GGA-PBE run on tetragonal CoTi (space group P4/mmm) finished: density of states within about 0.4 eV of the Fermi level = 0.945 states/eV per atom, spin polarisation near the Fermi level = 28.50 %, shear modulus (Hill average) = 68.90 GPa, Young's modulus (Hill average) = 181.6 GPa, largest spin moment on one atom = 0.916 μB, Poisson's ratio (Hill average) = 0.318; vs expt.: CoTi (Pm-3m): shear modulus 54 GPa, Young's modulus 143 GPa
GGA-PBEsol run on hexagonal VAl (space group P6̄m2), (112̄0) surface plane, t_film = 5.5 Å finished: surface energy = 2.08 J/m2
GGA-PBEsol run on rhombohedral Al₄Cd (space group R3̄m) finished: lattice constant a = 2.879 Å, lattice constant c = 36.32 Å, density = 4.210 g/cm³, mean distance to the nearest neighbour = 2.843 Å, shortest distance between two atoms = 2.820 Å
LDA run on tetragonal TiHfC₂ (space group P4/mmm) finished: density of states within about 0.4 eV of the Fermi level = 0.164 states/eV per atom
HSEsol run on O3-type CrNaS₂, (112̄0) surface plane, t_film = 5.3 Å (remark: doubtful: the cells may be in different spin or electronic states, so their differences needn't come from the stated change) finished: calculated band gap = 0.59 eV
GGA-PBE run on MoAs (space group P63/mmc), neutral As interstitial, 32-atom cell, Mo-rich (remark: doubtful: it includes the strain energy of another functional's geometry) finished: defect formation energy = 7.29 eV
PET-OMat-S+D3(BJ) (machine-learned potential) run on trigonal Se, neutral interstitial Cu atom, 27-atom cell, μi = μi(pure element) finished: defect formation energy = 0.84 eV
GGA-PBEsol run on monoclinic Ge₂STe (space group Cm), (010) surface plane, t_film = 9.9 Å finished: electron affinity = 4.17 eV
GGA-PBE run on tetragonal Ni₅Cu₃ (space group I4/mmm), Mn substitutional on Cu (next to 4 Cu and 8 Ni), x_Mn = 8.33% (remark: doubtful) finished: density of states within about 0.4 eV of the Fermi level = 1.175 states/eV per atom, spin polarisation near the Fermi level = -37.08 %
r²SCAN run on triclinic ZnMgHg₂Cd₆Se₁₀ (space group P1) finished: mean distance from Mg to its 4 nearest neighbours = 2.586 Å
GGA-PBE run on CdHgTe2 (space group P3m1), (11-20) surface, 7.0 Å film finished: ionization energy = 5.34 eV
PBE+D3 run on rock-salt AgCl (space group Fm3̄m), (001) surface plane, t_film = 16.9 Å (remark: doubtful: it includes the strain energy of another functional's geometry) finished: surface energy = 0.37 J/m2
LDA run on monoclinic SnGeSiN₄ (space group P2₁/m), (010) surface plane, t_film = 7.8 Å finished: ionization energy = 5.91 eV
GGA-PBEsol run on cubic LiH (space group Fm3̄m), (110) surface plane, t_film = 4.2 Å finished: distance between the film's outermost nuclei = 2.757 Å
LAK run on rock-salt CdS (space group Fm3̄m), (001) surface plane, t_film = 13.6 Å finished: electron affinity = 4.53 eV; vs expt.: CdS (P63mc): electron affinity 4.5 eV (n-type)
optB88-vdW run on tetragonal ZrGeO₄ (space group I4₁/a), (001) surface plane, t_film = 13.2 Å (remark: doubtful: it includes the strain energy of another functional's geometry) finished: surface energy = 1.24 J/m2
GGA-PBEsol run on rhombohedral Al₄NiIr₂Ru (space group R3̄m), (101̄0) surface plane, t_film = 4.8 Å finished: mean distance to the nearest neighbour = 2.473 Å, distance between the film's outermost nuclei = 3.657 Å, shortest distance between two atoms = 2.396 Å
GGA-PBEsol run on orthorhombic Hf₂ZrSr₃O₉ (space group Cmmm) finished: mean electron mass = 0.48 m_e
optB86b-vdW run on tetragonal TaCs₃O₈ (space group I4̄2m) finished: volume = 18.7 Å³/atom
GGA-PBE run on orthorhombic NiPtSi₂ (space group Pmc2₁), (010) surface plane, t_film = 11.7 Å finished: surface energy = 1.96 J/m2
rev-vdW-DF2 run on r-BN (space group R3m), sheet, 5 monolayers finished: mean electron mass = 0.49 m_e
r²SCAN run on monoclinic TaAlO₄ (space group C2/m) finished: calculated band gap = 4.61 eV
EAM (force field) run on cubic Pb₃Ag (space group Fm3̄m) (remark: doubtful: the cell and its end members may not have kept one structure) finished: energy of mixing from Pb and Ag in the Im-3m structure = 51.59 meV/atom
GGA-PBEsol run on Pb6S5Se (space group P-3m1), (10-10) surface, 10.9 Å film finished: mean distance to the nearest neighbour = 2.756 Å, distance between the film's outermost nuclei = 9.483 Å, shortest distance between two atoms = 2.649 Å
WC run on stannite Cu2CdSnS4 (space group I-42m), neutral Cd vacancy, 32-atom cell (remark: doubtful: the moment doesn't fit the electron count, so bands are partly filled on this k-mesh) finished: net spin moment of the cell = 0.791 μB, largest spin moment on one atom = 0.045 μB
LDA run on GaAlPSb (space group R3m) (remark: doubtful) finished: density of states within about 0.2 eV of the Fermi level = 0.028 states/eV per atom
revPBE run on MnP-type NiSi (space group Pnma), (001) surface plane, t_film = 11.0 Å finished: density of states within about 0.2 eV of the Fermi level = 0.375 states/eV per atom
GGA-PBE run on orthorhombic SnPb₃O₄ (space group Pmm2) finished: calculated band gap = 0.85 eV
PBE+D3(BJ) run on Li (space group Im-3m) finished: volume = 19.0 Å³/atom; vs expt.: volume 21.61 Å³/atom (293 K, diffraction)
GGA-PBE run on C54 TiSi2 (space group Fddd), (001) surface, 10.7 Å film finished: surface energy = 1.90 J/m2
PBE+D3(BJ) run on InSb-I (remark: doubtful: the k-mesh, or the interpolation on it, may be too coarse) finished: longitudinal speed of sound in a polycrystal = 3.375 km/s, transverse speed of sound in a polycrystal = 1.606 km/s, elastic Debye temperature = 163.6 K; vs expt.: longitudinal speed of sound 3.66 km/s (298 K), transverse speed of sound 1.91 km/s (293 K), Debye temperature 202 K
SevenNet-0 (machine-learned potential) run on ZrTiSnSiO8 (space group I-4m2) finished: elastic constant C11 = 260.5 GPa, elastic constant C12 = 84.77 GPa, elastic constant C13 = 123.5 GPa, elastic constant C33 = 431.7 GPa, elastic constant C44 = -234.5 GPa, highest zone-centre vibration of the computed cell = 887.9 cm⁻¹